PBE run on AlCuO2 (Cmc21, #36), at p = 2.5 GPa finished: cell volume per atom = 10.9 A^3/atom; vs observed: AlCuO2 (R-3m) at ambient pressure: volume 10.04 Å³/atom (diffraction)
PBEsol run on alpha-Zn3P2 (P42/nmc, #137), -1% isotropic strain within the (100) plane finished: cell volume per atom = 17.7 A^3/atom; vs observed: unstrained Zn3P2 (P42/nmc): volume 18.59 Å³/atom (diffraction)
GFN1-xTB (tight binding) run on SC16 GaAs (Pa-3), -1.5% biaxial strain in the (111) plane finished: cell volume per atom = 21.6 A^3/atom; vs observed: unstrained GaAs (F-43m): volume 22.59 Å³/atom (diffraction)
LDA run on ordered Hg0.8Mg0.2Te (Imm2, #44) finished: cell volume per atom = 33.4 A^3/atom